1. HgGaCl₄ (space group P-1), +1.2% [100] uniaxial strain: DD-PBE0 theoretical smallest direct gap 5.253 eV
2. Hf₃Mn₂Pd (space group P4/mmm), (110) in-plane biaxial strain of -1%: r2SCAN density of states within about 0.2 eV of the Fermi level 0.381 states/eV per atom, mean in-plane stress, positive in tension -2.876 GPa
3. La₂Y₃LuO₉ (space group P3m1), -3.6% [0001] uniaxial strain: r2SCAN energy relative to the unstrained cell 6.946 meV/atom, uniaxial stress, positive in tension -3.932 GPa
4. CdBeTiSe₄ (space group I-4): LDA formation energy -0.7 eV per atom
5. Ba3LiMg4 (space group P4/mmm): PBEsol density of states within about 0.2 eV of the Fermi level 0.888 states/eV per atom
6. Nb₅Se₄ (space group I4/m): r2SCAN formation energy -0.8 eV per atom
7. InGa₂TeSe₂, 2D sheet: SCAN (remark: doubtful) ionization energy 5.5 eV
8. In₃Al₂N₄As (space group Imm2), (001) in-plane biaxial strain of +1.6%: SCAN theoretical band gap 0.0 eV
9. NaVS₂ (space group R3m): LDA (remark: not the ground state; doubtful: it includes the strain energy of another functional's geometry) formation energy -1.1 eV per atom
10. Ta₄RuAu (space group P4/mmm): LDA (remark: doubtful: it includes the strain energy of another functional's geometry) formation energy -0.1 eV per atom
11. Ta₂Nb₂MoP₅ (space group P-6m2), P-6m2 configuration, 13% heteroatomic pairs: PBEsol volume 15 Å³ per atom
12. CaGa₄O₇ (space group C2/c): r2SCAN shortest distance from Ca to its first shell of neighbours 2.317 Å, longest distance from Ca to its first shell of neighbours 2.354 Å
13. CsRuO₃ (space group P2₁/c): HSE06 (remark: not the ground state; doubtful) magnetic moment 0.2 μB per atom
14. BaSrRu₂O₆ (space group P6₃/mmc), pressurized to 2 GPa: r2SCAN theoretical band gap 0.0 eV
15. RbMnSb (space group P4/nmm): HSE06 theoretical smallest direct gap 1.657 eV, largest spin moment on one atom 4.344 μB; vs observed: ordered moment 4.22 μB (powder, for Mn, 9.9 K, neutron diffraction)
16. SnSSe (space group P2): RPA@r2SCAN formation energy -0.4 eV per atom
17. orthorhombic LiVPO₅: r2SCAN lattice constant a 7.332 Å, lattice constant b 6.298 Å, lattice constant c 7.206 Å, density 3.370 g/cm³, mean distance to the nearest neighbour 1.626 Å, shortest distance from V to another atom 1.661 Å
18. NaLaNiCuAs₂ (space group P-6m2), (0001) in-plane biaxial strain of -0.8%: LDA density of states within about 0.4 eV of the Fermi level 0.530 states/eV per atom
19. BaMgCu2P2 (space group P-3m1), +1.5% biaxial strain in the (10-10) plane: r2SCAN volume 19 Å³ per atom
20. Cr₂Pd₃Ir₃ (space group Fmmm): PET-OMat-S (machine-learned potential) volume 14 Å³ per atom
21. C₂Cl₁₆Si₆ (space group P-1): r2SCAN+D3(BJ) volume 24 Å³ per atom
22. AlBNAs (space group P3m1): PET-MAD-S 1.6 (machine-learned potential) lowest optical phonon at the zone centre (negative if imaginary) 26.67 cm⁻¹
23. B₂PN (space group I-42d): PBEsol static dielectric constant 9
24. Ca3Ag4In2 (space group C2/m): r2SCAN shortest distance from Ca to its first shell of neighbours 3.124 Å, longest distance from Ca to its first shell of neighbours 3.808 Å